First-principles data

When tetragonal In4AsPSb2 (I-4) is calculated with DFT-HSE06, the V/N is 30.8 Å³/atom. When Mo4ZnC2P (P-6m2) is calculated with DFT-HSE06, the V/N is 12.8 Å³/atom. We ran DFT-HSE06 on monoclinic CdHgZn2Te3Se (Cm) and found that its V/N is 30.5 Å³/atom. When hexagonal Mo6RuAlC4 (P-6m2) is calculated with DFT-r2SCAN, the V/N is 12.2 Å³/atom. We ran PET-OMAD-S (machine-learned potential) on BaSr4 (R-3m) and found that its V/N is 52.5 Å³/atom. We ran DFT-r2SCAN on SiB (R3m) and found that its V/N is 10.2 Å³/atom. When hexagonal Ru5Ni (P-6m2) (+1.2% uniaxial deformation along [1-100]) is calculated with DFT-PBEsol, the V/N is 13.0 Å³/atom. We ran DFT-r2SCAN on rock-salt InP (Fm-3m) and found that its V/N is 20.7 Å³/atom. In experiments on InP (F-43m), the volume is 25.03 Å³/atom (diffraction). We ran PET-OMAD-S (machine-learned potential) on rhombohedral In2Ga2PAs3 (R3m) (at 2 gigapascals) and found that its V/N is 24.0 Å³/atom. When monoclinic In3AlNSb3 (Cm) is calculated with DFT-HSE06, the V/N is 25.1 Å³/atom. When tetragonal AuAl (P4/nmm) is calculated with DFT-PBEsol, the V/N is 16.5 Å³/atom. When monoclinic KTl2TaO4 (Cm) (ε_biax = -0.5% in the (001) plane) is calculated with DFT-r2SCAN, the V/N is 21.1 Å³/atom. When ZrTiHf2O8 (Immm) is calculated with DFT-PBEsol, the V/N is 11.9 Å³/atom. When trigonal In3BN3P (P3m1) is calculated with N12, the V/N is 14.5 Å³/atom. When VRh (Cmmm) is calculated with DFT-HSE06, the V/N is 13.2 Å³/atom. When VRh (P4/mmm) is measured, the volume is 13.58 Å³/atom (diffraction). When tetragonal Ag4TiTe4 (I-42m) is calculated with optB88-vdW, the V/N is 29.6 Å³/atom. When Bi4As2Se3 (P-3m1) (-1% uniaxial strain along [1-100]) is calculated with r2SCAN+D3(BJ), the V/N is 27.8 Å³/atom. We ran DFT-PBEsol on chalcopyrite magnesium silicon arsenide and found that its V/N is 23.4 Å³/atom. When tetragonal SrYAl4 (I-4m2) is calculated with r2SCAN+SOC, the V/N is 24.9 Å³/atom. When orthorhombic NbCo5 (Cmmm) is calculated with r2SCAN+rVV10, the V/N is 11.6 Å³/atom. When tetragonal Cu2ZnGeTe4 (I-4) (-1% uniaxial deformation along [100]) is calculated with SevenNet-l3i5 (machine-learned potential), the V/N is 27.9 Å³/atom. When monoclinic dipotassium cyanamide (C2/m) is calculated with MS0, the V/N is 18.2 Å³/atom. We ran DFT-r2SCAN on PtNi (R-3m) (+1% biaxial strain in the (11-20) plane) and found that its V/N is 13.6 Å³/atom. When orthorhombic Ta2NiSi2 (Immm) is calculated with optPBE-vdW, the V/N is 14.4 Å³/atom. When orthorhombic TaNb2W2Mo (Amm2) is calculated with r2SCAN+SOC, the V/N is 16.8 Å³/atom. We ran PET-MAD-S 1.6+D3(BJ) (machine-learned potential) on tetragonal InBN2 (P-4m2) and found that its V/N is 9.9 Å³/atom. When Cd3ZnS2Te2 (P3m1) (at 6 GPa) is calculated with DFT-r2SCAN, the V/N is 25.9 Å³/atom. When monoclinic MgAs2O6 (C2/m) is calculated with SevenNet-l3i5 (machine-learned potential), the V/N is 13.2 Å³/atom. When Ir3Cu (P4/mmm) is calculated with DFT (LDA), the V/N is 13.2 Å³/atom. We ran B3LYP on Cu2SiS3 (Cmc21) and found that its V/N is 18.8 Å³/atom. When cubic Ti7Ge (Pm-3) is calculated with OFR2, the V/N is 16.4 Å³/atom. When tetragonal Ti3Co2Cu (P4/mmm) is calculated with DFT-r2SCAN, the V/N is 13.7 Å³/atom.